{"formula": "Zn3Mg2Ge", "sg": "R-3m, No. 166", "xc": "r2SCAN", "wavelength (dip in reflectance) [nm]": 460, "reflectance (dip in reflectance) [%]": 71}
{"formula": "AlAuNi2", "sg": "P4/mmm, No. 123", "xc": "r2SCAN", "field gradient Vzz (Ni) [×10²¹ V/m²]": -3.33, "field gradient's asymmetry (Ni)": 0.06, "quadrupole coupling size (Ni) [MHz]": 13.0, "highest NQR line (Ni) [MHz]": 6.52, "field gradient Vzz (Al) [×10²¹ V/m²]": -0.23, "field gradient's asymmetry (Al)": 0.00}
{"formula": "Pt2Rh2Re", "sg": "I4/mmm, No. 139", "xc": "r2SCAN", "interband ε2 (0.5 eV)": 161, "interband ε2 (0.75 eV)": 106, "interband ε2 (1 eV)": 73, "interband ε2 (1.25 eV)": 50, "interband ε2 (1.5 eV)": 41, "interband ε2 (2 eV)": 35}
{"formula": "Ga3Te3I", "sg": "Pnma, No. 62", "xc": "r2SCAN+rVV10", "electrons per atom (filled shells, Ga 4s)": 1.2, "band centre from the valence band top (filled shells, Ga 4s) [eV]": -6.40, "electrons per atom (filled shells, Ga 4p)": 1.9, "electrons per atom (filled shells, Te 5s)": 1.7, "band centre from the valence band top (filled shells, Te 5s) [eV]": -10.74, "electrons per atom (filled shells, Te 5p)": 4.1}
{"formula": "MoTe2", "sg": "Cmce", "xc": "r2SCAN+rVV10", "mean Bader basin volume (Mo) [Å³]": 16.1, "mean Bader basin volume (Te) [Å³]": 31.4}
{"formula": "Ag2BaSe2", "sg": "I41/amd, No. 141", "xc": "r2SCAN+rVV10 shifted to the HSE06 gap", "refractive index at 589 nm (across c)": 2.56, "refractive index at 589 nm (along c)": 2.65}
{"formula": "Ni4Li3NaF12", "sg": "Im-3, No. 204", "xc": "r2SCAN+U", "electron effective mass [m_e]": 8.70}
{"formula": "ZnPt12Ni3", "sg": "P4/mmm, No. 123", "xc": "r2SCAN", "sizes of spin moments (with spin-orbit coupling, Ni) [μB]": 1.02}
{"formula": "ScMgRu4Ga2", "sg": "P4/mmm", "xc": "r2SCAN", "resistivity times mean free path along worst axis [×10⁻¹⁶ Ω m²]": 7.96, "spin polarisation of current [%]": 3}
{"formula": "BaTe2O6", "sg": "Cmcm, No. 63", "xc": "GW (G0W0@r2SCAN)", "calculated least direct gap [eV]": 4.47, "quasiparticle weight at valence top": 0.79, "quasiparticle weight at conduction bottom": 0.81, "calculated band gap with spin-orbit coupling [eV]": 4.00, "calculated least direct gap with spin-orbit coupling [eV]": 4.48}
{"formula": "NaLiFe2Cl8", "sg": "I-4m2", "xc": "r2SCAN+U+rVV10", "calculated least direct gap [eV]": 2.75}
{"formula": "C20H14CdN16S2", "sg": "P-1, No. 2", "xc": "r2SCAN+rVV10", "electron density of states mass [m_e]": 4.8, "effective density of conduction states at 300 K [per cm³]": 2.7e+20, "distance to the next conduction band [eV]": 0.02, "hole mass [m_e]": 34, "hole density of states mass [m_e]": 15, "effective density of valence states at 300 K [per cm³]": 1.5e+21}
{"formula": "Pb2CaCs3Cl9", "sg": "P-3m1, No. 164", "xc": "r2SCAN shifted to the HSE06 gap with spin–orbit coupling", "onset of direct absorption at 1 per μm [eV]": 3.25, "calculated onset above band gap [eV]": 0.02, "onset of direct absorption at 10 per μm [eV]": 4.00, "direct absorption at 589 nm [per μm]": 0.00, "efficiency of an ideal solar cell 0.5 μm thick by direct absorption [%]": 2.5}
{"formula": "Zn3IrSr4", "sg": "Pmm2, No. 25", "xc": "r2SCAN", "colour CIELAB (L*)": 78, "colour CIELAB (a*)": 0.00, "colour CIELAB (b*)": 4, "colour CIELAB (C*)": 4}
{"formula": "Na5GeP3", "sg": "P21/c", "xc": "r2SCAN with spin–orbit coupling", "valence spin splitting [meV]": 0.00, "valence spin splitting coefficient α [eV Å]": 0.00, "conduction spin splitting [meV]": 0.00, "conduction spin splitting coefficient α [eV Å]": 0.00}
{"formula": "Ir3Mn", "sg": "Pmm2, No. 25", "xc": "r2SCAN", "mean Bader charge (Mn) [e]": 0.93, "mean Bader charge (Ir) [e]": -0.31}
{"formula": "LiNaSe", "sg": "Pnma, No. 62", "xc": "r2SCAN", "bulk modulus [GPa]": 33}
{"formula": "SnMnFe2", "sg": "I4mm, No. 107", "xc": "r2SCAN", "mean Bader charge (Fe) [e]": -0.02, "mean Bader charge (Mn) [e]": 0.38, "mean Bader charge (Sn) [e]": -0.34}
{"formula": "CeRb2P2S7", "sg": "C2, No. 5", "xc": "r2SCAN+rVV10", "gap slope with pressure [meV/GPa]": -45.5, "calculated gap slope with log volume [eV]": 0.58, "calculated least direct gap slope with log volume [eV]": 0.57, "log moment slope with log volume": 0.01, "hydrostatic bulk modulus [GPa]": 12.7}
{"formula": "Sr2SiS4", "sg": "P21/m, No. 11", "xc": "r2SCAN", "calculated least direct gap slope with log volume [eV]": 2.62, "hydrostatic bulk modulus [GPa]": 38.0}
{"formula": "AuK3S2", "sg": "R-3c, No. 167", "xc": "r2SCAN+rVV10", "field gradient Vzz (K) [×10²¹ V/m²]": 1.23, "field gradient's asymmetry (K)": 0.75, "quadrupole coupling size (K) [MHz]": 1.79, "highest NQR line (K) [MHz]": 0.976, "field gradient Vzz (S) [×10²¹ V/m²]": 10.3, "field gradient's asymmetry (S)": 0.00}
{"formula": "PtSmGe", "sg": "Pnma, No. 62", "xc": "r2SCAN", "shear modulus [GPa]": 56.9, "Young's modulus [GPa]": 148, "Poisson ratio": 0.30, "density [g/cm³]": 11.5, "hydrostatic bulk modulus [GPa]": 121, "universal anisotropy index": 0.26}
{"formula": "Sc4RhIr2", "sg": "R-3m", "case": "193Ir Mössbauer spectrum", "xc": "r2SCAN", "isomer shift against Ir metal (Ir) [mm/s]": 2.43}
{"formula": "VPt7", "sg": "I4/mmm", "xc": "r2SCAN", "formation energy [eV/atom]": -0.30}
{"formula": "K3Na8Fe(NO3)2(SO4)6·6H2O", "sg": "R-3, No. 148", "xc": "r2SCAN+U+rVV10", "mean Bader basin volume (O) [Å³]": 16.9}
{"formula": "SnRh4Y5", "sg": "P4/mmm, No. 123", "xc": "r2SCAN", "formation energy [eV/atom]": -0.84}
{"formula": "Pt3Ni", "sg": "C2/m, No. 12", "xc": "r2SCAN", "states at Fermi level with spin-orbit coupling [per eV per atom]": 0.88, "cohesive energy with spin-orbit coupling [eV/atom]": 5.07}
{"formula": "PtYb2", "sg": "Pnma, No. 62", "xc": "r2SCAN", "colour CIELAB (L*)": 81, "colour CIELAB (a*)": -4, "colour CIELAB (b*)": 4, "colour CIELAB (C*)": 6}
{"formula": "SnNi15Ge4", "sg": "P4/mmm, No. 123", "xc": "r2SCAN", "plasma frequency [eV]": 1.79, "rms Fermi velocity [×10⁵ m/s]": 1.80, "resistivity times mean free path [×10⁻¹⁶ Ω m²]": 33.4, "lowest plasma frequency [eV]": 1.53, "highest plasma frequency [eV]": 1.90, "resistivity times mean free path along best axis [×10⁻¹⁶ Ω m²]": 28.1}
{"formula": "CrH2P3O10", "sg": "P21/c, No. 14", "xc": "r2SCAN+U", "magnetic moment [μB/atom]": 0.19}
{"formula": "Zn-kapellasite (Cu3ZnO6H6Cl2)", "xc": "r2SCAN+rVV10", "volume [Å³/atom]": 10.7, "experiment": "Cu3ZnO6H6Cl2 (R-3m): volume = 10.51 Å³/atom (130 K, diffraction)"}
{"formula": "CoLa4O8", "sg": "C2/c, No. 15", "xc": "r2SCAN+U", "gap slope with pressure [meV/GPa]": -23.8, "calculated gap slope with log volume [eV]": 2.69, "calculated least direct gap slope with log volume [eV]": 2.75, "log moment slope with log volume": 0.77, "hydrostatic bulk modulus [GPa]": 113}